Calculated properties

At the AM05 level, CaCdOSe in P63mc shows an electron effective mass of 0.19 mₑ.
At the HSE06 level, ordered ZnS0.5Se0.5 in Pmn21 shows a theoretical bandgap energy of 2.76 eV.
According to r2SCAN, BrClH2O2SnSr in Cm has a theoretical minimum direct band gap of 3.180 eV.
According to PBEsol, L12 Co3Ta in Pm-3m (biaxially strained by +1.6% in the (111) plane) has a volume per atom of 11.8 Å³ per atom. Measurements on unstrained Co3Ta (Pm-3m) find a volume of 12.36 Å³/atom (diffraction).
According to HSE06, CuGaIrPt in F-43m has a c44 of 115.9 GPa, an isotropic Poisson ratio (VRH) of 0.343, a polycrystalline longitudinal sound velocity of 4.605 km/s, a transverse sound velocity vt of the polycrystalline aggregate of 2.253 km/s and a Debye temperature from elastic constants of 315.8 K.
At the HSE06 level, Sc3Ir2Zn in P4/mmm shows a wavenumber of the lowest-lying optical phonon at the Brillouin zone centre (negative if imaginary) of 89.08 cm-1.
At the TM level, Cl3CoTl in P63/mmc (ε_biax = -2.4% in the (10-10) plane, all other strains zero) shows a theoretical bandgap energy of 0.00 eV.
At the PET-OMAD-S (machine-learned potential) level, CuAlS2 in P-4m2 shows a c44 of 44.86 GPa, an isotropic Poisson ratio (VRH) of 0.335, a polycrystalline longitudinal sound velocity of 6.096 km/s, a transverse sound velocity vt of the polycrystalline aggregate of 3.039 km/s and a Debye temperature from elastic constants of 387.2 K.
At the r2SCAN level, TiNbSiGe in Pmm2 shows a formation energy per atom of -0.38 eV atom⁻¹.
At the AM05 level, Ag4PdPt in Pmmm shows a N(E) within ~0.2 eV of EF of 0.308 states/eV per atom.
At the HSE06 level, GaKSn in P63/mmc shows a theoretical bandgap energy of 0.51 eV.
At the PET-MAD-S 1.6 (machine-learned potential) level, CdS2SeTeZn3 in Amm2 shows a bulk modulus of 59 GPa.
At the PBEsol level, La2TiY in Pmmm (at the lattice parameters of La2YSc) (remark: doubtful: it relaxed to a cell whose proportions differ from the given one's by over 8%) shows a N(E) within ~0.2 eV of EF of 1.513 states/eV per atom, an average vF of 2.391 10⁵ m/s, an intraband plasma frequency ωp (isotropic average) of 3.390 eV and a product of resistivity and electron mean free path, averaged over directions of 14.14 10⁻¹⁶ Ω m².
According to r2SCAN, In2MgSr in Fm-3m (remark: without LO-TO splitting) has a highest phonon wavenumber at q = 0 (without LO–TO splitting) of 147 cm-1.
At the MACE-MPA-0 (machine-learned potential) level, As4Ga3In2Sb in Cm shows a volume per atom of 27.2 Å³ per atom.
At the MS-B86bl level, MgNi3WZn in I4/mmm shows a formation energy per atom of -0.11 eV atom⁻¹.
At the HSE06 level, Al3GaW4Zr4 in Amm2 shows a theoretical bandgap energy of 0.00 eV.
At the r2SCAN+rVV10 level, NiSbZr in P63mc shows a theoretical bandgap energy of 0.00 eV.
According to WC, GaSc2Zn in Fm-3m has a N(E) within ~0.2 eV of EF of 0.691 states/eV per atom and an average vF of 3.025 10⁵ m/s.
According to HSE06, AsCaCs in P4/nmm has a theoretical minimum direct band gap of 2.401 eV.
According to PBEsol, Ti3Al in I4/mmm (remark: without LO-TO splitting) has a highest phonon wavenumber at q = 0 (without LO–TO splitting) of 331 cm-1.
According to LDA, beta1-AlCu3 (biaxially strained by +1% in the (111) plane) (remark: without LO-TO splitting) has a highest phonon wavenumber at q = 0 (without LO–TO splitting) of 330 cm-1.
According to r2SCAN, AgCuS4Tl2 in I-42m (biaxially strained by +1.2% in the (001) plane) has a strain along the (001) plane normal of -1.859 %.
At the PBEsol level, OPScZn in P4/nmm shows a c13 of 46.62 GPa, a c33 of 148.4 GPa, a c44 of 5.81 GPa and an isotropic Poisson ratio (VRH) of 0.370.
At the HISS level, Cu4FeS4 in I-42m ([001] axis strained uniaxially by +1%) shows a N(E) within ~0.2 eV of EF of 0.258 states/eV per atom, a near-EF spin polarization of 90.36 %, a maximum local spin moment of 3.696 μB, a strain-induced change in total energy of 0.333 meV atom⁻¹ and a σ (uniaxial, tension positive) of 0.588 GPa.
At the PBEsol level, ZrZnSn2 in P4/mmm shows a N(E) within ~0.2 eV of EF of 0.555 states/eV per atom, an average vF of 6.600 10⁵ m/s, a VRH shear modulus G of 19.94 GPa, an aggregate Young's modulus Y (VRH) of 55.68 GPa, a c11 of 97.67 GPa and a c12 of 90.93 GPa.
According to mBEEF, SrBaAl2 in Amm2 has a formation energy per atom of -0.21 eV atom⁻¹.
At the HSE06+D3(BJ) level, S3Se3VZr2 in P1 shows a formation energy per atom of -1.42 eV atom⁻¹.
At the PBEsol+D3(BJ) level, BCsN2Na2 in I4/mmm (remark: without LO-TO splitting) shows a highest phonon wavenumber at q = 0 (without LO–TO splitting) of 1672 cm-1.
At the r2SCAN level, In3LaPt in I4mm shows a N(E) within ~0.2 eV of EF of 0.463 states/eV per atom, an intraband plasma frequency ωp (isotropic average) of 4.743 eV, an in-plane Drude plasma frequency of 4.906 eV, a ħω_p,c of 4.398 eV, a product of resistivity and electron mean free path, averaged over directions of 15.30 10⁻¹⁶ Ω m² and an in-plane ρλ product of 14.15 10⁻¹⁶ Ω m².
According to MACE-MPA-0 (machine-learned potential), BeMgTe4Zn2 in R3m (biaxially strained by -2.4% in the (10-10) plane) has a wavenumber of the lowest-lying optical phonon at the Brillouin zone centre (negative if imaginary) of 30.37 cm-1.
According to r2SCAN+D3(BJ)-ATM, RuIn3 in P42/mnm has a formation energy per atom of -0.24 eV atom⁻¹.